First-principles data

With revTPSS, we obtain for MnP-type nickel monosilicide (remark: doubtful: it includes the strain energy of another functional's geometry) a ΔEf of -0.6 eV/atom. In the lab, NiSi (Pnma) shows a formation enthalpy of -86.3 kJ/mol.
With DFT (PBE), we obtain for ScNb2VB4 (P1) (P1 order with 50% unlike pairs) a ΔEf of -0.7 eV/atom.
With DFT (PBEsol), we obtain for InSn (Pm-3m, No. 221) a ΔEf of 0.0 eV/atom.
With rev-vdW-DF2, we obtain for ordered Sn0.5Ge0.5Te (R3m, No. 160) a ΔEf of -0.2 eV/atom.
With DFT (PBE), we obtain for ZnHgSeTe (R3m, No. 160) a ΔEf of -0.3 eV/atom.
Calculations on GeZnO2 (R-3m, No. 166) with DFT (PBE) yield a ΔEf of -0.9 eV/atom.
With DFT (r2SCAN), we obtain for In3Ga3As5Sb (Cm, No. 8) (remark: doubtful: it includes the strain energy of another functional's geometry) a ΔEf of -0.4 eV/atom.
Calculations on ordered Cs0.5Na0.5Cl (R-3m, No. 166) with RPBE yield a ΔEf of -1.8 eV/atom.
Calculations on LaCoAgSi2 (I-4m2, No. 119) with DFT (PBE) (remark: doubtful: it includes the strain energy of another functional's geometry) yield a ΔEf of -0.4 eV/atom.
With DFT (PBEsol), we obtain for CsCl-type thallium(I) bromide (Pm-3m, No. 221) a ΔEf of -1.0 eV/atom. As measured, TlBr (Pm-3m) has a formation enthalpy of -173.2 kJ/mol (298.15 K).
Calculations on NaLaHf2O6 (Amm2, No. 38) with DFT (PBE) yield a ΔEf of -3.3 eV/atom.
With DFT (PBEsol), we obtain for In4PAs2Sb (P3m1, No. 156) (P3m1 order with 10% unlike pairs) a ΔEf of -0.1 eV/atom.